Computed values

Mn5O8 (R-3) by HSE06 → largest atom-resolved magnetic moment 3.23 Bohr magnetons, Js 0.26 T, energetic preference for ferromagnetism over the lowest-lying alternative ordering -5 meV per magnetic atom; vs expt.: Mn5O8 (C2/m): ordered moment = 2.4 μB (for Mn, 9 K, neutron powder diffraction)